CoSn2 (space group I4/mcm, #140) | GGA-PBEsol | volume 18 Å³/atom; vs expt.: volume 18.42 Å³/atom (diffraction)